Simulation summary

[DFT (r2SCAN)] Th₂SiH₃ (space group P3̄m1, no. 164): volume = 15.8 Å³ per atom
[DFT (r2SCAN)] Mg₆Hg₄Cd (space group Ibam, no. 72): volume = 21.5 Å³ per atom
[DFT (r2SCAN)] TaSbAs (space group C2/m, no. 12): volume = 20.3 Å³ per atom
[DFT (r2SCAN)] CsCu₃S₂ (space group P3̄m1, no. 164): volume = 27.3 Å³ per atom
[DFT (r2SCAN)] La₃O₄Br (space group Cm, no. 8): volume = 19.8 Å³ per atom
[DFT (r2SCAN)] Ta2O5 (space group C2/c): volume = 13.8 Å³ per atom; vs lab value: Ta2O5 (Pmmm): volume = 12.73 Å³/atom (diffraction)
[vdW-DF-cx] PbTaS₂ (space group P6₃/mmc, no. 194): volume = 21.4 Å³ per atom
[DFT (r2SCAN)] Sr₄Re₇O₂₈Cl (space group P1, no. 1): volume = 19.3 Å³ per atom
[r²SCAN+rVV10] LiCaAs (space group P4/nmm, no. 129): volume = 20.5 Å³ per atom
[r²SCAN+rVV10] HgPdCl6 (space group P-31c): volume = 23.0 Å³ per atom
[DFT (r2SCAN)] potassium cuprate(III) (space group Cmcm, no. 63): volume = 17.4 Å³ per atom; vs lab value: volume = 17.39 Å³/atom (diffraction)
[DFT (r2SCAN)] Pd₅As (space group C2/m, no. 12): volume = 15.1 Å³ per atom; vs lab value: Pd5As (C2): volume = 14.81 Å³/atom (diffraction)
[r²SCAN+rVV10] RuBi₄I₂ (space group I4/m, no. 87): volume = 34.3 Å³ per atom
[DFT (PBEsol)] Li2BAsO4 (space group Pc): volume = 14.6 Å³ per atom
[DFT (r2SCAN)] Ba₂AgAuPb₆ (space group Amm2, no. 38): volume = 31.9 Å³ per atom
[DFT (r2SCAN)] PdPtIn₄ (space group P4/mmm, no. 123): volume = 21.8 Å³ per atom
[r²SCAN+rVV10] WTeO₅ (space group P2₁, no. 4): volume = 14.8 Å³ per atom
[DFT (r2SCAN)] Na11Li(PO4)4 (space group P-421c): volume = 11.9 Å³ per atom
[r²SCAN+rVV10] RbTaS₃ (space group P6₃mc, no. 186): volume = 25.8 Å³ per atom
[vdW-DF3-opt2] Hg₂HPO₄ (space group C2, no. 5): volume = 15.4 Å³ per atom
[DFT (r2SCAN)] Lu₃Y₇In₆ (space group P6̄2m, no. 189): volume = 28.8 Å³ per atom
[r²SCAN+rVV10] RbB2F7 (space group P2/c): volume = 15.1 Å³ per atom
[r²SCAN+rVV10] Pt2Be3 (space group I4/mmm): volume = 10.7 Å³ per atom
[DFT (r2SCAN)] Pt₄Zn₃Ge₅ (space group P4̄3m, no. 215): volume = 17.6 Å³ per atom
[DFT (PBEsol)] ScZrMo₂C₄ (space group P3̄m1, no. 164): volume = 11.0 Å³ per atom
[r²SCAN+D4] Cu2ZrCl6 (space group C2): volume = 22.8 Å³ per atom
[r²SCAN+rVV10] K₈OF₃ (space group R3̄m, no. 166): volume = 31.8 Å³ per atom
[r²SCAN+rVV10] LiSrBi₂Br (space group P4/nmm, no. 129): volume = 36.8 Å³ per atom
[r²SCAN+rVV10] Tl₂I₃Br (space group Cmcm, no. 63): volume = 41.3 Å³ per atom
[r²SCAN+rVV10] K₂CuAs (space group Cmcm, no. 63): volume = 27.1 Å³ per atom
[hybrid DFT (HSE06)] LaMgGeH (space group P4/nmm, no. 129): volume = 18.9 Å³ per atom
[DFT (r2SCAN)] Na₂MgSiS₄ (space group C2, no. 5): volume = 22.7 Å³ per atom